Relaxed structures from a DFT study of Pt on Mo's site in MoTe2 (P63/mmc)

They can include metastable forms and reference structures, such as a clean host or a free molecule. Learned potentials proposed many of the starting structures, and made any amorphous part.

A periodic cell (Mo37PtTe76, atomic moments summing to 1.8 μB), relaxed in r2SCAN+rVV10:
114
Lattice="-12.3977 -9.2029 0 -14.1688 6.1353 0 -7.0844 0 -14.1809" pbc="T T T"
Te -28.279 -2.124 -12.496
Te -10.71 -2.105 -12.458
Te -21.265 -2.022 -12.495
Te -17.75 -2.016 -12.506
Te -12.498 0.948 -12.497
Te -17.705 4.052 -12.469
Te -26.58 -5.162 -12.418
Te -23.033 -5.162 -12.414
Te -15.967 -5.152 -12.412
Te -24.788 -2.087 -12.431
Te -14.223 -2.088 -12.417
Te -26.596 0.963 -12.429
Te -23.06 1 -12.433
Te -19.516 1.007 -12.413
Te -15.98 0.995 -12.433
Te -8.968 0.969 -12.351
Te -21.287 4.069 -12.442
Te -17.676 -8.202 -12.321
Te -19.495 -5.129 -12.306
Pt -19.552 -7.27 -10.634
Mo -15.749 -7.235 -10.634
Mo -28.36 -4.122 -10.635
Mo -24.807 -4.124 -10.636
Mo -14.186 -4.137 -10.635
Mo -21.326 -3.963 -10.637
Mo -17.669 -3.936 -10.635
Mo -8.951 -1.162 -10.636
Mo -26.573 -1.097 -10.635
Mo -19.506 -1.067 -10.636
Mo -23.014 -1.048 -10.637
Mo -16.02 -1.049 -10.636
Mo -12.444 -1.04 -10.636
Mo -24.841 2.007 -10.636
Mo -21.304 2.033 -10.637
Mo -17.726 2.042 -10.635
Mo -14.192 1.974 -10.635
Mo -10.845 1.958 -10.635
Mo -19.459 4.981 -10.636
Te -19.497 -5.127 -8.964
Te -17.676 -8.206 -8.947
Te -23.03 -5.159 -8.859
Te -15.967 -5.152 -8.858
Te -14.224 -2.087 -8.855
Te -19.516 1.008 -8.858
Te -8.97 0.968 -8.921
Te -14.181 4.04 -8.853
Te -12.426 -5.171 -8.84
Te -28.279 -2.125 -8.773
Te -24.785 -2.086 -8.84
Te -10.71 -2.103 -8.815
Te -21.267 -2.022 -8.78
Te -17.75 -2.016 -8.765
Te -12.498 0.947 -8.773
Te -23.059 0.998 -8.84
Te -15.98 0.993 -8.837
Te -21.288 4.067 -8.831
Te -17.705 4.052 -8.801
Te -19.48 -7.157 -5.346
Te -15.938 -7.157 -5.342
Te -12.395 -7.157 -5.338
Te -24.797 -4.089 -5.34
Te -21.25 -4.088 -5.346
Te -17.709 -4.091 -5.345
Te -14.168 -4.088 -5.341
Te -10.627 -4.092 -5.338
Te -23.025 -1.021 -5.337
Te -19.482 -1.018 -5.339
Te -15.936 -1.02 -5.338
Te -12.399 -1.026 -5.337
Te -8.859 -1.02 -5.345
Te -5.31 -1.019 -5.345
Te -21.256 2.044 -5.342
Te -17.712 2.046 -5.341
Te -10.626 2.046 -5.347
Te -14.172 2.051 -5.337
Te -15.937 5.111 -5.337
Mo -7.085 -2.044 -3.551
Mo -14.167 -8.179 -3.544
Mo -23.024 -5.112 -3.548
Mo -19.479 -5.112 -3.548
Mo -15.938 -5.11 -3.544
Mo -12.397 -5.111 -3.542
Mo -8.855 -5.111 -3.54
Mo -24.794 -2.044 -3.541
Mo -21.253 -2.043 -3.544
Mo -17.709 -2.045 -3.547
Mo -14.169 -2.046 -3.54
Mo -10.625 -2.045 -3.542
Mo -19.483 1.027 -3.544
Mo -15.94 1.026 -3.542
Mo -12.398 1.026 -3.548
Mo -8.855 1.026 -3.549
Mo -5.314 1.025 -3.545
Mo -17.711 4.092 -3.544
Mo -14.167 4.094 -3.537
Te -21.251 -4.093 -1.753
Te -19.479 -1.021 -1.75
Te -8.852 -1.019 -1.752
Te -5.316 -1.023 -1.753
Te -10.626 2.045 -1.752
Te -7.085 2.048 -1.752
Te -15.94 -7.157 -1.748
Te -12.396 -7.158 -1.745
Te -24.79 -4.088 -1.742
Te -17.71 -4.09 -1.748
Te -14.165 -4.093 -1.742
Te -10.627 -4.091 -1.743
Te -7.084 -4.086 -1.746
Te -23.023 -1.024 -1.742
Te -15.942 -1.021 -1.747
Te -12.397 -1.018 -1.75
Te -17.712 2.047 -1.747
Te -14.167 2.046 -1.745
Te -15.942 5.117 -1.744

A periodic cell (Mo37PtTe76, atomic moments summing to 1.8 μB), relaxed in r2SCAN+rVV10:
114
Lattice="-12.3977 -9.2029 0 -14.1688 6.1353 0 -7.0844 0 -14.1809" pbc="T T T"
Te -28.328 -2.05 -12.45
Te -17.728 -1.976 -12.459
Te -10.671 -2.031 -12.459
Te -21.278 -1.899 -12.516
Te -12.444 0.999 -12.523
Te -21.272 4.065 -12.459
Te -17.678 4.084 -12.489
Te -17.697 -8.263 -12.355
Te -26.562 -5.11 -12.414
Te -23.001 -5.105 -12.377
Te -15.977 -5.11 -12.43
Te -19.544 -4.967 -12.377
Te -24.805 -2.023 -12.433
Te -14.185 -2.042 -12.412
Te -26.602 1.03 -12.439
Te -15.937 1.038 -12.43
Te -23.074 1.06 -12.42
Te -19.481 1.069 -12.412
Te -8.786 1.073 -12.235
Mo -15.885 -7.169 -10.634
Pt -19.268 -6.956 -10.632
Mo -28.367 -4.085 -10.634
Mo -24.811 -4.05 -10.634
Mo -14.198 -4.101 -10.634
Mo -17.703 -3.974 -10.635
Mo -21.299 -3.799 -10.635
Mo -8.88 -1.159 -10.632
Mo -26.583 -1.012 -10.634
Mo -23.029 -0.99 -10.634
Mo -19.51 -0.992 -10.635
Mo -15.967 -1.005 -10.634
Mo -12.405 -0.976 -10.633
Mo -14.139 2.017 -10.634
Mo -10.827 1.971 -10.633
Mo -24.87 2.077 -10.633
Mo -21.285 2.07 -10.635
Mo -17.675 2.099 -10.634
Mo -19.452 4.923 -10.634
Te -8.787 1.072 -9.031
Te -17.696 -8.264 -8.912
Te -23.001 -5.103 -8.891
Te -19.545 -4.965 -8.891
Te -14.184 -2.042 -8.855
Te -19.481 1.068 -8.858
Te -14.165 4.093 -8.855
Te -15.977 -5.11 -8.838
Te -12.434 -5.106 -8.827
Te -28.329 -2.051 -8.819
Te -24.805 -2.022 -8.835
Te -17.728 -1.977 -8.811
Te -10.673 -2.032 -8.807
Te -21.278 -1.901 -8.753
Te -15.936 1.037 -8.839
Te -23.072 1.059 -8.849
Te -21.271 4.064 -8.808
Te -17.678 4.084 -8.779
Te -12.445 1 -8.744
Te -10.618 2.043 -5.35
Te -19.478 -7.157 -5.343
Te -15.941 -7.159 -5.342
Te -12.397 -7.158 -5.341
Te -24.796 -4.092 -5.344
Te -21.252 -4.087 -5.344
Te -17.71 -4.09 -5.344
Te -14.171 -4.089 -5.34
Te -10.626 -4.091 -5.341
Te -23.029 -1.02 -5.337
Te -19.48 -1.018 -5.338
Te -15.94 -1.022 -5.34
Te -12.399 -1.027 -5.34
Te -8.854 -1.019 -5.346
Te -5.313 -1.022 -5.338
Te -21.257 2.039 -5.34
Te -17.713 2.045 -5.34
Te -14.172 2.049 -5.341
Te -15.937 5.112 -5.338
Mo -12.396 1.025 -3.552
Mo -14.168 -8.179 -3.545
Mo -23.024 -5.114 -3.549
Mo -19.48 -5.112 -3.546
Mo -15.941 -5.114 -3.543
Mo -12.398 -5.112 -3.544
Mo -8.859 -5.114 -3.538
Mo -24.798 -2.047 -3.543
Mo -21.255 -2.042 -3.544
Mo -17.711 -2.047 -3.543
Mo -14.171 -2.044 -3.542
Mo -10.624 -2.045 -3.546
Mo -7.087 -2.048 -3.547
Mo -19.483 1.025 -3.541
Mo -15.941 1.023 -3.544
Mo -8.853 1.023 -3.546
Mo -5.313 1.024 -3.54
Mo -17.709 4.091 -3.542
Mo -14.169 4.09 -3.541
Te -21.251 -4.09 -1.753
Te -12.394 -1.018 -1.753
Te -10.626 2.044 -1.753
Te -15.935 -7.158 -1.743
Te -12.397 -7.157 -1.746
Te -24.793 -4.093 -1.748
Te -17.709 -4.093 -1.743
Te -14.169 -4.09 -1.745
Te -10.63 -4.088 -1.743
Te -7.086 -4.09 -1.744
Te -23.028 -1.027 -1.741
Te -19.482 -1.023 -1.747
Te -15.943 -1.02 -1.746
Te -8.853 -1.022 -1.749
Te -5.316 -1.026 -1.75
Te -17.71 2.046 -1.745
Te -14.166 2.041 -1.747
Te -7.085 2.049 -1.748
Te -15.939 5.119 -1.743

A periodic cell (Mo17PtTe36, atomic moments summing to 1.6 μB), relaxed in r2SCAN+rVV10:
54
Lattice="10.6266 0 0 5.3133 9.2029 0 0 0 14.1809" pbc="T T T"
Te 5.351 0.992 1.643
Te 2 1.015 1.676
Te 8.699 1.055 1.694
Te 7.099 4.179 1.746
Te 8.946 7.143 1.699
Te 12.39 7.156 1.698
Te 3.543 4.157 1.777
Te 5.351 7.237 1.778
Te 10.635 3.924 2.126
Pt 10.669 1.431 3.355
Mo 3.749 2.08 3.521
Mo 6.919 2.133 3.52
Mo 5.339 5.16 3.546
Mo 7.254 8.226 3.507
Mo 14.08 8.235 3.517
Mo 8.763 5.269 3.619
Mo 12.472 5.294 3.622
Mo 10.671 8.186 3.554
Te 1.867 1.126 5.24
Te 8.831 1.175 5.222
Te 3.584 4.133 5.343
Te 5.354 7.276 5.27
Te 5.35 1.012 5.42
Te 7.057 4.152 5.374
Te 10.628 4.296 5.401
Te 8.894 7.262 5.424
Te 12.439 7.268 5.432
Te 3.536 2.042 8.831
Te 7.082 2.044 8.833
Te 10.622 2.036 8.831
Te 5.306 5.118 8.828
Te 8.849 5.106 8.827
Te 12.391 5.107 8.824
Te 7.077 8.18 8.832
Te 10.624 8.177 8.839
Te 14.168 8.183 8.831
Mo 1.77 1.023 10.63
Mo 5.313 1.026 10.623
Mo 8.857 1.024 10.63
Mo 3.54 4.096 10.621
Mo 7.08 4.096 10.623
Mo 10.625 4.088 10.619
Mo 5.311 7.162 10.627
Mo 8.852 7.153 10.623
Mo 12.401 7.152 10.623
Te 3.543 2.049 12.414
Te 7.077 2.048 12.415
Te 10.624 2.044 12.426
Te 5.305 5.113 12.42
Te 8.855 5.103 12.419
Te 12.387 5.103 12.42
Te 7.083 8.173 12.421
Te 10.624 8.172 12.41
Te 14.162 8.175 12.421

A periodic cell (Mo37PtTe76, atomic moments summing to 1.6 μB), relaxed in r2SCAN+rVV10:
114
Lattice="-12.3977 -9.2029 0 -14.1688 6.1353 0 -7.0844 0 -14.1809" pbc="T T T"
Te -17.46 -8.204 -12.517
Te -28.211 -2.02 -12.471
Te -10.639 -2.019 -12.47
Te -12.434 1.056 -12.486
Te -9.002 1.064 -12.469
Te -17.631 4.086 -12.475
Te -26.524 -5.076 -12.423
Te -23.013 -5.019 -12.446
Te -15.92 -5.045 -12.418
Te -24.73 -1.973 -12.416
Te -21.21 -2.01 -12.433
Te -17.702 -2.013 -12.445
Te -14.158 -1.996 -12.415
Te -19.463 1.048 -12.405
Te -15.93 1.049 -12.437
Te -26.537 1.079 -12.434
Te -22.995 1.088 -12.441
Te -21.224 4.156 -12.443
Te -19.469 -5.281 -12.06
Pt -19.396 -7.778 -10.823
Mo -15.741 -7.099 -10.655
Mo -8.91 -0.982 -10.675
Mo -10.788 2.174 -10.652
Mo -19.354 5.128 -10.678
Mo -28.304 -4.049 -10.646
Mo -24.764 -4.027 -10.631
Mo -21.353 -3.956 -10.569
Mo -14.131 -4.043 -10.627
Mo -17.607 -3.935 -10.556
Mo -26.513 -0.961 -10.633
Mo -19.446 -1.02 -10.611
Mo -15.949 -0.976 -10.623
Mo -12.366 -0.959 -10.643
Mo -22.949 -0.934 -10.626
Mo -24.768 2.108 -10.638
Mo -21.241 2.111 -10.646
Mo -17.672 2.091 -10.635
Mo -14.156 2.058 -10.639
Te -8.867 1.171 -8.982
Te -17.596 -8.108 -8.932
Te -19.468 1.079 -8.856
Te -14.144 4.127 -8.856
Te -21.222 4.191 -8.89
Te -23.06 -5.051 -8.793
Te -15.872 -5.076 -8.812
Te -12.352 -5.054 -8.831
Te -19.469 -4.931 -8.789
Te -28.236 -2.024 -8.818
Te -24.741 -1.973 -8.842
Te -21.232 -1.954 -8.768
Te -14.14 -1.988 -8.849
Te -10.609 -1.985 -8.832
Te -17.68 -1.946 -8.751
Te -22.99 1.106 -8.832
Te -15.923 1.069 -8.829
Te -12.415 1.056 -8.808
Te -17.661 4.127 -8.828
Te -19.486 -7.164 -5.349
Te -15.94 -7.165 -5.343
Te -12.398 -7.166 -5.34
Te -24.803 -4.091 -5.342
Te -21.257 -4.095 -5.349
Te -17.713 -4.096 -5.35
Te -14.169 -4.093 -5.344
Te -10.63 -4.095 -5.344
Te -23.03 -1.024 -5.339
Te -19.482 -1.021 -5.345
Te -15.935 -1.025 -5.339
Te -12.401 -1.031 -5.342
Te -8.861 -1.026 -5.349
Te -5.315 -1.026 -5.35
Te -21.257 2.043 -5.348
Te -17.714 2.042 -5.344
Te -14.174 2.044 -5.343
Te -10.631 2.037 -5.35
Te -15.943 5.108 -5.339
Mo -23.029 -5.12 -3.552
Mo -19.484 -5.118 -3.553
Mo -21.254 -2.048 -3.552
Mo -17.712 -2.049 -3.551
Mo -7.088 -2.048 -3.553
Mo -8.861 1.017 -3.55
Mo -5.32 1.018 -3.55
Mo -14.17 -8.185 -3.542
Mo -15.942 -5.114 -3.549
Mo -12.4 -5.12 -3.548
Mo -8.86 -5.112 -3.546
Mo -14.169 -2.053 -3.541
Mo -10.629 -2.052 -3.546
Mo -24.799 -2.05 -3.54
Mo -19.487 1.022 -3.548
Mo -15.942 1.02 -3.544
Mo -12.403 1.017 -3.55
Mo -17.717 4.087 -3.547
Mo -14.173 4.085 -3.543
Te -15.948 -7.157 -1.755
Te -21.254 -4.096 -1.758
Te -17.715 -4.093 -1.753
Te -23.019 -1.023 -1.753
Te -19.481 -1.025 -1.754
Te -8.857 -1.028 -1.753
Te -5.32 -1.026 -1.753
Te -17.715 2.041 -1.75
Te -10.631 2.038 -1.754
Te -7.09 2.041 -1.754
Te -12.399 -7.16 -1.741
Te -24.794 -4.1 -1.749
Te -14.166 -4.102 -1.745
Te -10.636 -4.099 -1.744
Te -7.088 -4.091 -1.75
Te -15.942 -1.028 -1.749
Te -12.398 -1.027 -1.749
Te -14.169 2.04 -1.746
Te -15.945 5.107 -1.746

A periodic cell (Mo37PtTe76, charge +2), relaxed in r2SCAN+rVV10 with forces of up to 0.12 eV/Å left:
114
Lattice="-12.3977 -9.2029 0 -14.1688 6.1353 0 -7.0844 0 -14.1809" pbc="T T T"
Te -17.559 -8.281 -12.494
Te -23.109 -5.069 -12.487
Te -17.728 -2.073 -12.472
Te -21.269 -2.042 -12.479
Te -10.63 -2.03 -12.473
Te -12.414 1.016 -12.479
Te -21.256 4.089 -12.451
Te -26.583 -5.148 -12.418
Te -15.936 -5.13 -12.442
Te -28.285 -2.058 -12.441
Te -24.791 -2.023 -12.424
Te -14.163 -2.045 -12.401
Te -26.55 1.045 -12.449
Te -23.027 1.037 -12.438
Te -19.496 0.982 -12.416
Te -15.954 0.983 -12.443
Te -17.688 4.036 -12.449
Te -19.555 -5.175 -12.291
Te -8.847 1.116 -12.278
Pt -19.171 -7.336 -10.635
Mo -15.907 -7.202 -10.637
Mo -28.348 -4.106 -10.637
Mo -24.811 -4.086 -10.636
Mo -17.677 -4.065 -10.635
Mo -14.157 -4.126 -10.637
Mo -21.437 -4.029 -10.637
Mo -19.487 -1.102 -10.637
Mo -8.877 -1.083 -10.636
Mo -26.555 -0.986 -10.638
Mo -22.993 -0.998 -10.638
Mo -15.993 -1.047 -10.635
Mo -12.346 -0.993 -10.635
Mo -17.706 2.014 -10.637
Mo -14.18 1.974 -10.636
Mo -24.791 2.082 -10.637
Mo -21.264 2.06 -10.637
Mo -10.79 2.168 -10.634
Mo -19.448 5.076 -10.638
Te -19.557 -5.174 -8.98
Te -8.844 1.114 -8.994
Te -24.791 -2.02 -8.851
Te -14.162 -2.047 -8.871
Te -19.495 0.982 -8.859
Te -14.185 4.057 -8.855
Te -17.557 -8.284 -8.782
Te -23.107 -5.069 -8.783
Te -15.935 -5.131 -8.83
Te -12.382 -5.092 -8.826
Te -28.284 -2.058 -8.835
Te -17.728 -2.073 -8.799
Te -21.27 -2.041 -8.797
Te -10.63 -2.032 -8.8
Te -23.026 1.038 -8.836
Te -15.955 0.984 -8.829
Te -12.416 1.015 -8.791
Te -17.688 4.036 -8.826
Te -21.254 4.089 -8.824
Te -19.482 -7.16 -5.342
Te -15.938 -7.156 -5.34
Te -12.397 -7.158 -5.346
Te -24.803 -4.086 -5.34
Te -21.252 -4.091 -5.346
Te -17.718 -4.092 -5.347
Te -14.174 -4.087 -5.343
Te -10.629 -4.089 -5.34
Te -23.028 -1.02 -5.34
Te -19.484 -1.018 -5.344
Te -15.941 -1.022 -5.342
Te -12.401 -1.024 -5.34
Te -8.86 -1.015 -5.344
Te -5.312 -1.024 -5.339
Te -21.259 2.046 -5.342
Te -17.714 2.046 -5.34
Te -14.173 2.049 -5.341
Te -10.624 2.043 -5.345
Te -15.941 5.113 -5.341
Mo -23.026 -5.113 -3.551
Mo -14.165 -8.178 -3.548
Mo -19.484 -5.115 -3.547
Mo -15.945 -5.108 -3.547
Mo -12.402 -5.115 -3.55
Mo -8.859 -5.111 -3.542
Mo -24.799 -2.042 -3.544
Mo -21.255 -2.044 -3.549
Mo -17.715 -2.044 -3.55
Mo -14.172 -2.045 -3.543
Mo -10.629 -2.044 -3.546
Mo -7.089 -2.044 -3.549
Mo -19.488 1.027 -3.545
Mo -15.942 1.024 -3.546
Mo -12.399 1.026 -3.549
Mo -8.855 1.025 -3.543
Mo -5.315 1.023 -3.545
Mo -17.711 4.093 -3.543
Mo -14.174 4.093 -3.542
Te -15.937 -7.155 -1.752
Te -24.794 -4.091 -1.752
Te -21.255 -4.091 -1.754
Te -17.718 -4.086 -1.752
Te -19.484 -1.02 -1.752
Te -12.399 -1.019 -1.752
Te -8.857 -1.023 -1.751
Te -5.317 -1.023 -1.751
Te -17.713 2.046 -1.75
Te -10.63 2.046 -1.751
Te -12.398 -7.155 -1.748
Te -14.168 -4.092 -1.749
Te -10.635 -4.092 -1.748
Te -7.089 -4.086 -1.749
Te -23.023 -1.024 -1.749
Te -15.946 -1.021 -1.75
Te -14.17 2.045 -1.749
Te -7.084 2.046 -1.747
Te -15.942 5.122 -1.745

A periodic cell (Mo17PtTe36, charge -2), relaxed in r2SCAN+rVV10 with forces of up to 0.14 eV/Å left:
54
Lattice="10.6266 0 0 5.3133 9.2029 0 0 0 14.1809" pbc="T T T"
Te 5.383 0.957 1.585
Te 12.397 7.199 1.569
Te 7.128 4.096 1.745
Te 8.959 7.164 1.654
Te 3.523 4.048 1.82
Te 10.686 4.162 1.834
Te 5.374 7.129 1.756
Te 8.831 0.946 1.885
Te 1.832 0.994 1.899
Mo 3.817 1.908 3.533
Mo 6.91 2.024 3.535
Pt 10.596 2.112 3.534
Mo 5.356 5.092 3.534
Mo 8.86 5.242 3.537
Mo 12.437 5.379 3.534
Mo 14.073 7.947 3.533
Mo 7.261 8.027 3.532
Mo 10.713 8.188 3.533
Te 8.83 0.946 5.186
Te 1.829 0.999 5.164
Te 3.523 4.05 5.25
Te 10.69 4.158 5.236
Te 7.127 4.094 5.322
Te 5.374 7.129 5.315
Te 8.953 7.173 5.413
Te 5.382 0.958 5.482
Te 12.397 7.204 5.498
Te 3.536 2.043 8.834
Te 7.087 2.046 8.838
Te 10.624 2.046 8.841
Te 5.311 5.107 8.826
Te 8.85 5.11 8.836
Te 12.399 5.106 8.833
Te 7.08 8.172 8.829
Te 10.627 8.179 8.848
Te 14.173 8.177 8.839
Mo 1.778 1.017 10.631
Mo 5.314 1.039 10.633
Mo 8.856 1.026 10.633
Mo 3.545 4.092 10.634
Mo 7.083 4.095 10.634
Mo 10.629 4.103 10.635
Mo 12.41 7.146 10.634
Mo 5.323 7.153 10.634
Mo 8.848 7.155 10.634
Te 3.535 2.044 12.433
Te 7.085 2.046 12.433
Te 10.626 2.043 12.425
Te 5.309 5.11 12.443
Te 8.846 5.111 12.435
Te 12.399 5.106 12.435
Te 7.082 8.178 12.435
Te 10.627 8.178 12.419
Te 14.173 8.181 12.427

A periodic cell (Mo37PtTe76, charge -1, atomic moments summing to 0.9 μB), relaxed in r2SCAN+rVV10:
114
Lattice="-12.3977 -9.2029 0 -14.1688 6.1353 0 -7.0844 0 -14.1809" pbc="T T T"
Te -28.263 -2.09 -12.501
Te -10.711 -2.069 -12.485
Te -21.252 -1.947 -12.489
Te -17.729 -1.94 -12.513
Te -12.452 0.989 -12.503
Te -17.653 4.082 -12.491
Te -26.543 -5.123 -12.415
Te -23.01 -5.102 -12.419
Te -15.992 -5.131 -12.389
Te -24.772 -2.032 -12.426
Te -14.207 -2.05 -12.409
Te -26.599 1.003 -12.432
Te -15.939 1.038 -12.437
Te -23.054 1.063 -12.425
Te -19.486 1.077 -12.409
Te -21.269 4.12 -12.426
Te -17.678 -8.191 -12.301
Te -19.484 -5.025 -12.328
Te -8.903 1.014 -12.309
Mo -15.741 -7.24 -10.634
Pt -19.498 -7.105 -10.636
Mo -28.331 -4.084 -10.636
Mo -24.779 -4.074 -10.637
Mo -14.185 -4.106 -10.635
Mo -21.317 -3.893 -10.638
Mo -17.69 -3.85 -10.637
Mo -8.985 -1.165 -10.635
Mo -26.57 -1.049 -10.635
Mo -22.999 -0.983 -10.636
Mo -19.479 -0.995 -10.637
Mo -15.996 -0.997 -10.636
Mo -12.414 -1.002 -10.635
Mo -14.154 2.005 -10.636
Mo -10.83 2.023 -10.637
Mo -24.859 2.059 -10.634
Mo -21.282 2.085 -10.637
Mo -17.671 2.092 -10.636
Mo -19.382 4.973 -10.637
Te -17.68 -8.194 -8.971
Te -8.902 1.015 -8.966
Te -23.01 -5.102 -8.857
Te -15.992 -5.13 -8.881
Te -19.484 -5.024 -8.945
Te -14.206 -2.05 -8.86
Te -19.487 1.077 -8.866
Te -14.145 4.08 -8.859
Te -12.43 -5.132 -8.838
Te -28.263 -2.092 -8.769
Te -10.71 -2.07 -8.784
Te -24.77 -2.034 -8.845
Te -21.251 -1.948 -8.785
Te -17.731 -1.94 -8.761
Te -15.938 1.037 -8.835
Te -12.45 0.99 -8.77
Te -23.052 1.063 -8.847
Te -21.267 4.118 -8.847
Te -17.653 4.082 -8.782
Te -19.478 -7.158 -5.349
Te -15.939 -7.159 -5.343
Te -12.395 -7.157 -5.337
Te -24.797 -4.089 -5.341
Te -21.251 -4.087 -5.346
Te -17.708 -4.09 -5.347
Te -14.17 -4.09 -5.341
Te -10.628 -4.093 -5.339
Te -23.027 -1.021 -5.337
Te -19.482 -1.018 -5.34
Te -15.936 -1.02 -5.339
Te -12.4 -1.026 -5.339
Te -8.857 -1.022 -5.348
Te -5.31 -1.021 -5.345
Te -21.257 2.041 -5.345
Te -17.712 2.045 -5.34
Te -10.623 2.045 -5.35
Te -14.171 2.051 -5.339
Te -15.935 5.111 -5.336
Mo -19.478 -5.112 -3.55
Mo -7.085 -2.047 -3.553
Mo -8.853 1.025 -3.551
Mo -14.168 -8.18 -3.543
Mo -23.024 -5.112 -3.548
Mo -15.939 -5.112 -3.544
Mo -12.399 -5.111 -3.541
Mo -8.857 -5.113 -3.54
Mo -24.795 -2.046 -3.54
Mo -21.254 -2.043 -3.544
Mo -17.709 -2.045 -3.546
Mo -14.17 -2.046 -3.54
Mo -10.625 -2.045 -3.545
Mo -19.484 1.026 -3.544
Mo -15.939 1.025 -3.542
Mo -12.397 1.026 -3.55
Mo -5.313 1.023 -3.545
Mo -17.71 4.091 -3.544
Mo -14.166 4.093 -3.537
Te -21.249 -4.094 -1.753
Te -19.479 -1.022 -1.75
Te -12.396 -1.018 -1.751
Te -8.851 -1.02 -1.754
Te -5.318 -1.025 -1.753
Te -10.624 2.044 -1.753
Te -7.084 2.048 -1.752
Te -15.939 -7.158 -1.746
Te -12.397 -7.158 -1.742
Te -24.789 -4.09 -1.741
Te -17.71 -4.091 -1.747
Te -14.168 -4.092 -1.742
Te -10.628 -4.089 -1.743
Te -7.086 -4.089 -1.746
Te -23.025 -1.026 -1.741
Te -15.942 -1.021 -1.746
Te -17.712 2.045 -1.747
Te -14.166 2.044 -1.744
Te -15.941 5.116 -1.741

A periodic cell (Mo37PtTe76, charge -1, atomic moments summing to 0.9 μB), relaxed in r2SCAN+rVV10 with forces of up to 0.12 eV/Å left:
114
Lattice="-12.3977 -9.2029 0 -14.1688 6.1353 0 -7.0844 0 -14.1809" pbc="T T T"
Te -28.299 -2.053 -12.467
Te -17.752 -1.959 -12.49
Te -10.728 -2.037 -12.507
Te -21.28 -1.942 -12.48
Te -12.446 1.022 -12.48
Te -17.658 4.075 -12.501
Te -17.652 -8.221 -12.352
Te -26.568 -5.104 -12.404
Te -23.062 -5.065 -12.446
Te -15.987 -5.098 -12.431
Te -24.791 -2.002 -12.427
Te -14.218 -2.025 -12.404
Te -26.605 1.032 -12.43
Te -15.953 1.04 -12.45
Te -23.067 1.093 -12.427
Te -19.499 1.081 -12.403
Te -21.289 4.154 -12.408
Te -19.537 -5.016 -12.323
Te -8.875 1.078 -12.263
Mo -15.819 -7.153 -10.637
Pt -19.36 -7.086 -10.638
Mo -28.364 -4.071 -10.636
Mo -14.216 -4.094 -10.637
Mo -24.791 -4.043 -10.635
Mo -21.402 -3.902 -10.636
Mo -17.683 -3.908 -10.64
Mo -9.039 -1.135 -10.634
Mo -26.582 -1.019 -10.635
Mo -23.02 -0.954 -10.635
Mo -19.504 -1.003 -10.636
Mo -16.015 -0.976 -10.637
Mo -12.413 -0.987 -10.634
Mo -14.186 2.006 -10.636
Mo -24.866 2.102 -10.636
Mo -21.298 2.102 -10.636
Mo -17.674 2.096 -10.636
Mo -10.828 2.122 -10.635
Mo -19.359 4.969 -10.636
Te -19.534 -5.016 -8.953
Te -8.873 1.079 -9.008
Te -17.653 -8.222 -8.924
Te -14.22 -2.027 -8.868
Te -7.12 -1.984 -8.862
Te -19.498 1.079 -8.871
Te -14.171 4.097 -8.868
Te -23.059 -5.065 -8.822
Te -15.988 -5.101 -8.845
Te -12.438 -5.103 -8.842
Te -28.3 -2.052 -8.804
Te -24.791 -2.002 -8.843
Te -17.752 -1.965 -8.785
Te -10.727 -2.041 -8.763
Te -21.279 -1.943 -8.791
Te -15.953 1.037 -8.824
Te -12.445 1.023 -8.789
Te -23.066 1.092 -8.845
Te -17.658 4.075 -8.77
Te -8.859 -1.02 -5.35
Te -19.477 -7.159 -5.348
Te -15.936 -7.159 -5.341
Te -12.395 -7.161 -5.339
Te -24.8 -4.09 -5.337
Te -21.253 -4.089 -5.344
Te -17.711 -4.091 -5.345
Te -14.169 -4.09 -5.342
Te -10.629 -4.095 -5.34
Te -23.026 -1.023 -5.337
Te -19.483 -1.02 -5.342
Te -15.937 -1.021 -5.338
Te -12.402 -1.024 -5.34
Te -5.31 -1.022 -5.344
Te -21.256 2.042 -5.346
Te -17.711 2.044 -5.338
Te -10.621 2.044 -5.347
Te -14.17 2.052 -5.339
Te -15.936 5.111 -5.337
Mo -7.087 -2.046 -3.553
Mo -14.165 -8.181 -3.542
Mo -23.023 -5.113 -3.546
Mo -19.48 -5.114 -3.549
Mo -15.939 -5.111 -3.544
Mo -12.4 -5.114 -3.542
Mo -8.855 -5.113 -3.541
Mo -24.794 -2.045 -3.539
Mo -21.252 -2.044 -3.544
Mo -17.711 -2.045 -3.546
Mo -14.17 -2.047 -3.541
Mo -10.626 -2.044 -3.548
Mo -19.485 1.024 -3.545
Mo -15.936 1.025 -3.542
Mo -12.397 1.027 -3.548
Mo -8.85 1.023 -3.549
Mo -5.311 1.024 -3.545
Mo -17.71 4.092 -3.542
Mo -14.17 4.091 -3.535
Te -21.25 -4.093 -1.751
Te -12.396 -1.019 -1.751
Te -8.854 -1.024 -1.754
Te -5.319 -1.024 -1.752
Te -10.623 2.042 -1.752
Te -15.937 -7.158 -1.745
Te -12.396 -7.158 -1.741
Te -24.792 -4.092 -1.742
Te -17.713 -4.091 -1.749
Te -14.168 -4.093 -1.742
Te -10.629 -4.09 -1.746
Te -7.085 -4.087 -1.748
Te -23.023 -1.024 -1.741
Te -19.48 -1.023 -1.748
Te -15.941 -1.022 -1.747
Te -17.712 2.043 -1.748
Te -14.165 2.044 -1.741
Te -7.082 2.045 -1.749
Te -15.943 5.116 -1.739
